DFT results

| crystal | symmetry | system | lab value | method | V/N [Å³/atom] |
|---|---|---|---|---|---|
| ReOs2Al3Ge2 | No. 123 | - | - | r2SCAN meta-GGA | 13.9 |
| Rb4FeCrO8 | Cm | - | - | r2SCAN+U | 18.6 |
| ordered W0.25Mo0.75S2 | No. 59 | - | - | HSE06+D3 | 16.7 |
| Na2SeO4 | Fddd | - | volume 13.94 Å³/atom (diffraction) | r2SCAN+rVV10 | 13.5 |
| Cs2SrCdBiAs | No. 55 | - | - | r2SCAN+rVV10 | 35.6 |
| wolframite-type NiMoO4 | P2/c | - | - | r2SCAN+U | 10.6 |
| NH4CuSO3 | No. 148 | - | - | r2SCAN+U | 9.8 |
| TlTaO3 | No. 12 | - | - | r2SCAN meta-GGA | 16.7 |
| SrBi3 | No. 12 | - | - | r2SCAN meta-GGA | 35.5 |
| ScSiSe | P4/nmm | - | - | r2SCAN meta-GGA | 18.8 |
| LiSrS | P4/nmm | - | - | r2SCAN meta-GGA | 27.8 |
| HfAs2S2 | No. 164 | - | - | r2SCAN+rVV10 | 23.6 |
| NaSb5Te8 | P2/m | - | - | r2SCAN+rVV10 | 32.3 |
| BaMn2Sn2 | No. 139 | - | - | r2SCAN meta-GGA | 26.6 |
| Ge2As2Te5 | No. 156 | - | - | rev-vdW-DF2 | 27.9 |
| Na2Ca2N | No. 164 | - | - | r2SCAN+rVV10 | 28.5 |
| Ta6MnFe17Ga8 | No. 107 | - | - | r2SCAN meta-GGA | 13.1 |
| KCl (potassium chloride) | No. 194 | - | KCl (Fm-3m): volume 31.08 Å³/atom (298 K, diffraction) | r2SCAN meta-GGA | 31.2 |
| Si11As7 | P2/m | - | - | r2SCAN meta-GGA | 25.8 |
| Hf4AsN4Br2 | R-3m | - | - | r2SCAN+rVV10 | 16.8 |
| CdZn3Mn4S8 | No. 81 | - | - | r2SCAN meta-GGA | 21.1 |
| PF3·2HF | P1 | - | - | r2SCAN+rVV10 | 12.3 |
| ordered Hf2Te0.5S0.5 | No. 164 | spin-restricted | - | r2SCAN meta-GGA | 21.2 |
| LiY2AlB8 | Amm2 | - | - | r2SCAN meta-GGA | 10.1 |
| MgNiRhAl5 | No. 157 | - | - | r2SCAN meta-GGA | 15.0 |
| ordered Cd0.5Zn0.5Sb | No. 29 | - | - | r2SCAN+rVV10 | 26.4 |
| MgNb6O16 | No. 8 | - | - | r2SCAN meta-GGA | 11.9 |
| AgPbBi3Te3 | Pm-3m | - | - | r2SCAN+rVV10 | 31.3 |
| ZnPt3O6 | No. 65 | - | - | r2SCAN+U | 11.2 |
| Sm2Pt2O7 | Fd-3m | - | - | HSE06 hybrid DFT | 12.4 |
| Sc4Pt4Sb3Te | No. 215 | - | - | r2SCAN meta-GGA | 21.6 |
| Cs2LiTaO4 | No. 29 | - | - | PBE0 | 19.8 |